Calculated properties

Q: What does r²SCAN give for Zr3Mo2CrN6 (P3m1) (remark: not the ground state)?
A: The net magnetic moment μ is 0.20 μ_B/atom.

Q: What does LDA give for NbRuBa$_{2}$O$_{6}$ (P4/mmm) (7.5 GPa)?
A: The net magnetic moment μ is 0.04 μ_B/atom.

Task: estimate the GGA-PBE result for NiPdPtFe (Pmmm) ((010) biaxial strain, ε = -3%).
Answer: net magnetic moment μ 1.15 μ_B/atom

Task: estimate the r²SCAN result for SnFeBa$_{2}$O$_{6}$ (Pmmm).
Answer: net magnetic moment μ 0.40 μ_B/atom

Task: estimate the LDA result for MnLaSi$_{2}$ (Cmcm) ((100) biaxial strain, ε = -3%).
Answer: net magnetic moment μ 0.38 μ_B/atom
Experimentally, unstrained MnLaSi2 (Cmcm) has a saturation moment per atom of 0.45 μB (powder, 4.2 K, magnetisation extrapolated to infinite field).

Q: What does HSE06 give for Zr3Nb2Cr3N8 (Pm)?
A: The net magnetic moment μ is 0.44 μ_B/atom.

Task: estimate the GGA-PBEsol result for Fe$_{2}$Sr$_{3}$O$_{5}$ (Immm) ((001) biaxial strain, ε = +1%) (remark: doubtful).
Answer: net magnetic moment μ 0.50 μ_B/atom

Q: What does PBE+U give for Ni$_{3}$FeLi$_{4}$O$_{8}$ (R$\bar{3}$m)?
A: The net magnetic moment μ is 0.50 μ_B/atom.

Task: estimate the PBE+U result for CrZnF$_{5}$ (C2/c).
Answer: net magnetic moment μ 0.00 μ_B/atom

Q: What does r²SCAN give for Cr$_{2}$PbSiO$_{6}$ (P4mm)?
A: The net magnetic moment μ is 0.40 μ_B/atom.

Q: What does LDA give for rhenium hexachloride (R$\bar{3}$) (under uniaxial strain of -1% in the [0001] direction)?
A: The net magnetic moment μ is 0.00 μ_B/atom.

Task: estimate the GGA-PBEsol result for hexagonal FeGe (P6/mmm) (+2.4% shear strain between [0001] and [1-100]).
Answer: net magnetic moment μ 0.64 μ_B/atom
Experimentally, unstrained FeGe (B20, P213) has a saturation moment per atom of 0.5 μB (bulk, field-saturated helimagnet).

Q: What does GGA-PBEsol give for WCo3 (Pm-3m)?
A: The net magnetic moment μ is 0.14 μ_B/atom.

Task: estimate the revPBE result for L10 NiFe (P4/mmm) (+1.5% uniaxial strain along [001]).
Answer: net magnetic moment μ 1.64 μ_B/atom
In the lab, unstrained NiFe (alloy, Fm-3m) shows a saturation moment per atom of 1.64 μB (magnetic induction).

Q: What does GGA-PBE give for RhV$_{9}$Ca (P6$_{3}$/mmc)?
A: The net magnetic moment μ is 0.00 μ_B/atom.

Task: estimate the GGA-PBEsol result for LuFe2Pb2 (I4/mmm).
Answer: net magnetic moment μ 0.97 μ_B/atom

Q: What does GGA-PBE give for V$_{3}$NbO$_{8}$ (Pmmm)?
A: The net magnetic moment μ is 0.31 μ_B/atom.

Q: What does rSCAN give for VNb (Pm$\bar{3}$m) (remark: doubtful)?
A: The net magnetic moment μ is 0.57 μ_B/atom.

Q: What does WC give for Ni-diopside (NiCaSi$_{2}$O$_{6}$)?
A: The net magnetic moment μ is 0.20 μ_B/atom.

Q: What does HSE06 give for RuZrSr$_{2}$O$_{6}$ (I4/m) ((001) biaxial strain, ε = -1.5%)?
A: The net magnetic moment μ is 0.20 μ_B/atom.

Q: What does HSE03 give for FeBr3 (R-3) (+2.4% biaxial strain in the (0001) plane, other dimensions held)?
A: The net magnetic moment μ is 0.00 μ_B/atom.

Q: What does GGA-PBEsol give for Mn3NiCu2Al6 (P2/m)?
A: The net magnetic moment μ is 0.53 μ_B/atom.

Task: estimate the WC result for TiY$_{3}$O$_{6}$ (P$\bar{6}$2m).
Answer: net magnetic moment μ 0.08 μ_B/atom

Q: What does GGA-PBE give for Pr3InC (Pm-3m)?
A: The net magnetic moment μ is 1.25 μ_B/atom.